formula	symmetry	system	theory	volume per atom [Å³ per atom]	measured
C40 chromium disilicide	-	ε_[0001] = +2.4%, uniaxial	DFT (PBEsol)	11.7	unstrained CrSi2 (P6422): volume 12.02 Å³/atom (diffraction)
Al2NCl	No. 156	P = 2 GPa	rVV10	17.3	-
KLaTi2O6	No. 38	P = 4 GPa	r2SCAN meta-GGA	11.7	-
TiN	F-43m	-	optB88-vdW	12.1	TiN (Fm-3m): volume 9.51 Å³/atom (diffraction)
LiAlTi2O6	Pmm2	-	DFT (PBE)	13.3	-
B1 lanthanum monosulfide	-	-	vdW-DF-cx	25.0	volume 24.24 Å³/atom (diffraction)
SnHfO4	P-421m	-3% uniaxial strain along [110]	SevenNet-0 (machine-learned potential)	12.4	-
ordered Cd0.625Hg0.375Te	No. 6	-3% isotropic strain within the (010) plane	DFT-LDA	32.5	-
chromatite (calcium chromate)	-	-	revPBE	14.7	volume 13.89 Å³/atom (diffraction)
Sc3AlO6	No. 8	-	DFT (PBE)	12.5	-
KScTi2O6	No. 38	-	DFT (PBEsol)	11.7	-
CuGaBTe4	I-4	-3% uniaxial strain along [001]	DFT (PBE)	26.1	-